DFT results

[GFN1-xTB (tight binding)] B3 BeSe, uniaxial [110] strain of +2%: volume = 17 Å^3/atom
[PET-OMAD-S (machine-learned potential)] Ge9 Pb1 (C2): volume = 20 Å^3/atom
[LDA] body-centered cubic As: volume = 18 Å^3/atom [experiment: As (R-3m): volume 21.33 Å³/atom (78 K, diffraction)]
[WC] Al1 Ga1 In2 O6 (Cm): volume = 12 Å^3/atom
[SevenNet-l3i5 (machine-learned potential)] Co6 Si6 Ti1 (P6/mmm): volume = 12 Å^3/atom
[GGA-PBEsol] Nb1 O5 Ta1 (P2/m), biaxially strained by -1.5% in the (001) plane: volume = 14 Å^3/atom
[GGA-PBE] Ge1 Ni1 Pt3 Si3 (Pm), at 4 gigapascals: volume = 15 Å^3/atom
[PET-OMat-S (machine-learned potential)] Mo3RuPt2Si3 (P3m1): volume = 17 Å^3/atom
[GGA-PBEsol] Ga2 In1 Sb3 (Imm2), biaxially strained by -2% in the (001) plane: volume = 30 Å^3/atom
[GGA-PBE] SiGe (P-3m1): volume = 22 Å^3/atom
[GGA-PBEsol] CrTi3ZrN5 (I4mm): volume = 10 Å^3/atom
[GGA-PBE] hcp Cu: volume = 12 Å^3/atom [experiment: Cu (Fm-3m): volume 11.79 Å³/atom (293 K, diffraction)]